| Compound | Symmetry | System | Functional | Result | expt. |
|---|---|---|---|---|---|
| hexagonal Lu2MgN | P6_3/mmc, #194 | - | TASK | N(E) within ~0.2 eV of E_F 0.733 states/eV per atom | - |
| triclinic AsGa6N2P2Sb | P1, #1 | - | DFT-r2SCAN | theoretical E_g 0.00 eV | - |
| cubic Cu (copper) | Fm-3m, #225 | +1% uniaxial strain parallel to [110] | EAM (force field) | V/N 11.8 A^3/atom | unstrained Cu (Fm-3m): volume 11.81 Å³/atom (diffraction) |
| Zr2NbRh | P4/mmm | - | DFT-PBEsol | intrinsic resistivity at 300 K 38.0 μΩ-cm | - |